Computed values

Calculations on PbTi2O6 (P-31m, trigonal) with the RPA on the bulk modulus (on r2SCAN's orbitals) yield a B_RPA of 187 GPa. With the RPA on the bulk modulus (on r2SCAN's orbitals), we obtain for ScAu2 (I4/mmm) a B_RPA of 137.4 GPa. Calculations on Li4SrAs2 (R-3m) with the RPA on the bulk modulus (on r2SCAN's orbitals) yield a B_RPA of 40.8 GPa. With the RPA on the bulk modulus (on r2SCAN's orbitals), we obtain for Y4BiTe3 (I4/mmm, tetragonal) a B_RPA of 66.6 GPa. With the RPA on the bulk modulus (on r2SCAN's orbitals), we obtain for YZr3N4 (R-3m, rhombohedral) a B_RPA of 241 GPa. Calculations on inverse perovskite Sc3AlC with the RPA on the bulk modulus (on r2SCAN's orbitals) yield a B_RPA of 106 GPa. With the RPA on the bulk modulus (on r2SCAN's orbitals), we obtain for cubic SrTiO3 (Pm-3m) a B_RPA of 189 GPa. In the lab, it shows a bulk modulus of 174.1 GPa (perovskite, cubic, 298 K, adiabatic, from single-crystal elastic constants, ultrasonic pulse). Calculations on Tc2Si (Pnma) with the RPA on the bulk modulus (on r2SCAN's orbitals) yield a B_RPA of 270.7 GPa. With the RPA on the bulk modulus (on r2SCAN's orbitals), we obtain for LaNiAs2 (P4/nmm, tetragonal) a B_RPA of 98.1 GPa. Calculations on BaY2O2 (I4/mmm, tetragonal) with the RPA on the bulk modulus (on r2SCAN's orbitals) yield a B_RPA of 39.1 GPa. Calculations on Ta5N6 (P63/mcm, hexagonal) with the RPA on the bulk modulus (on r2SCAN's orbitals) yield a B_RPA of 312 GPa. In the lab, Ta5N6 (P63/mcm) shows a bulk modulus of 287 GPa (powder, synchrotron XRD in a diamond anvil cell to 41 GPa). With the RPA on the bulk modulus (on r2SCAN's orbitals), we obtain for Y5ZrN6 (C2/m, monoclinic) a B_RPA of 184.5 GPa. With the RPA on the bulk modulus (on r2SCAN's orbitals), we obtain for Si3Te2S (P-3m1, trigonal) a B_RPA of 58.4 GPa. With the RPA on the bulk modulus (on r2SCAN's orbitals), we obtain for CdAl4As4Se (R3m) a B_RPA of 71.1 GPa. Calculations on Zn2GeSiAs4 (I-4) with the RPA on the bulk modulus (on r2SCAN's orbitals) yield a B_RPA of 74.8 GPa. With the RPA on the bulk modulus (on r2SCAN's orbitals), we obtain for ScZr6N8 (Fm-3m, cubic) a B_RPA of 241 GPa.